According to r2SCAN meta-GGA, Nb<sub>5</sub>VN<sub>3</sub> in Cm has an average bond length from Nb to its 3 closest atoms of 2.154 Å and an average bond length from V to its 3 closest atoms of 2.057 Å.
According to HSE06 hybrid DFT, ordered ZnS<sub>0.25</sub>Se<sub>0.75</sub> in P3m1 (biaxial ε<sub>∥</sub> = -1%, (0001) plane) has a computed E<sub>g</sub>^dir of 2.451 eV, an energy difference ΔE with respect to the unstrained lattice of 1.879 meV per atom and an average in-plane stress (tensile positive) of -1.366 GPa.
According to HSE06 hybrid DFT, Al<sub>3</sub>BN<sub>2</sub>P<sub>2</sub> in Pm (remark: doubtful: it includes the strain energy of another functional's geometry) has an E<sub>form</sub> of -0.76 eV per atom.
According to HSE06 hybrid DFT, Ga<sub>2</sub>Al<sub>2</sub>N<sub>3</sub>P in P3m1 has a mean density of states in a window of roughly ±0.2 eV centred on E<sub>F</sub> of 0.022 states/eV per atom, a G<sub>H</sub> of 89.39 GPa, a Young's modulus (Voigt–Reuss–Hill average) of 225.5 GPa, a C<sub>11</sub> of 282.4 GPa, a C<sub>12</sub> of 97.34 GPa and a C<sub>13</sub> of 85.82 GPa.
At the DFT (PBEsol) level, rhombohedral germanium monotelluride (biaxial ε<sub>∥</sub> = -0.5%, (0001) plane) shows a softest optical mode frequency at q = 0 (negative if unstable) of 81.60 cm-1 and a c-axis lattice thermal conductivity at room temperature of 3.752 W/m·K. Experiment gives unstrained GeTe (R3m) a thermal conductivity of 1.75 W/(m K) (polycrystal, 295 K, less the electrons' part, laser flash).
According to PBE0+SOC, Ag2Ga2SeSTe2 in C2 has a computed band gap of 1.92 eV.
According to PET-OMAD-S (machine-learned potential), CdIn<sub>2</sub>SiO<sub>6</sub> in R3 (biaxial ε<sub>∥</sub> = +0.75%, (0001) plane) has an energy difference ΔE with respect to the unstrained lattice of 1.326 meV per atom and an average in-plane stress (tensile positive) of 2.409 GPa.
According to DFT (PBEsol), Ta2O5 in Cmmm has an a-axis length of 3.839 Å, a unit-cell edge length b of 13.01 Å, a unit-cell edge length c of 3.860 Å, a ρ of 7.613 g/cm^3, an avg. NN distance r<sub>NN</sub> of 1.933 Å and a minimum first-shell distance around Ta of 1.900 Å. In the lab, Ta2O5 (phase not stated) shows a density of 8.2 g/cm³ (given as specific gravity).